Measurements on TiCo2Al (Fm-3m) find a formation enthalpy of -220 kJ/mol (powder, 298 K, high-temperature direct synthesis calorimetry). GGA-PBEsol gives TiCo2Al in P4/mmm a formation energy of -0.6 eV per atom.

GGA-PBEsol predicts that Al4 Co1 Cu1 in C2/m, no. 12 has a formation energy of -0.2 eV per atom.

HSE predicts that Cr10 Mn1 W1 in P-1, no. 2 has a formation energy of 1.1 eV per atom.

BEEF-vdW gives Co2 Pt3 in Cmmm, no. 65 a formation energy of 0.0 eV per atom.

MACE-MPA-0 (machine-learned potential) predicts that Al4 Co5 Ni1 Ti1 W1 in Pmmm, no. 47 has a formation energy of -0.4 eV per atom.

SevenNet-l3i5 (machine-learned potential) gives Ag2 Se5 Sr2 Ti1 in C2/m, no. 12 a formation energy of -1.1 eV per atom.

HSE gives Ba1 Fe1 Lu1 O6 Sr1 in F-43m, no. 216 (remark: doubtful: it includes the strain energy of another functional's geometry) a formation energy of -2.5 eV per atom.

SCAN gives PbAg2C2O6 in P-3 (remark: doubtful: it includes the strain energy of another functional's geometry) a formation energy of -1.1 eV per atom.

MACE-MPA-0 (machine-learned potential) gives Al1 Cd3 O6 Sc1 in R3m, no. 160 a formation energy of -2.1 eV per atom.

optB86b-vdW gives Pt7Co in Fm-3m a formation energy of 0.0 eV per atom.

LDA gives Al2 Ga1 In1 S2 Se2 in P1, no. 1 (remark: doubtful: it includes the strain energy of another functional's geometry) a formation energy of -0.6 eV per atom.

GGA-PBEsol gives Cu1 Mn2 Pb1 in F-43m, no. 216 a formation energy of 0.4 eV per atom.

LDA gives Cu1 Ru3 Ta8 in P4/mmm, no. 123 (remark: doubtful: it includes the strain energy of another functional's geometry) a formation energy of -0.1 eV per atom.

r²SCAN gives FeGe2 in C2/m (remark: doubtful) a formation energy of 0.1 eV per atom.

r²SCAN predicts that LuPo (lutetium polonide) in P6_3/mmc, no. 194 has a formation energy of -0.8 eV per atom.

HSE predicts that Au4 Cu3 in I4/mmm, no. 139 (remark: doubtful: it relaxed to a cell whose proportions differ from the given one's by over 8%) has a formation energy of 0.0 eV per atom.

vdW-DF2 predicts that LaNb2Si2C in P4/mmm has a formation energy of -0.5 eV per atom.

rMS-RPBEl gives Hf1 Mo1 S6 Sn1 in P3m1, no. 156 (remark: doubtful: it includes the strain energy of another functional's geometry) a formation energy of -0.7 eV per atom.

SCAN gives GeSi8C in R3m (remark: doubtful: it includes the strain energy of another functional's geometry) a formation energy of 0.2 eV per atom.

GGA-PBEsol predicts that V2MoO8 in C2 has a formation energy of -2.2 eV per atom.

GGA-PBEsol gives Ba1 O6 Sc2 Sn1 in P4/mmm, no. 123 a formation energy of -2.4 eV per atom.

MACE-MPA-0 (machine-learned potential) gives Co6Pd2Sn3Sb in Pmm2 a formation energy of 0.0 eV per atom.

r²SCAN predicts that Fe1 Hf1 Mn1 Rh1 in F-43m, no. 216 has a formation energy of -0.4 eV per atom.

PET-OMat-S (machine-learned potential) gives A15 Mo3Pt in Pm-3n, no. 223 a formation energy of -0.1 eV per atom.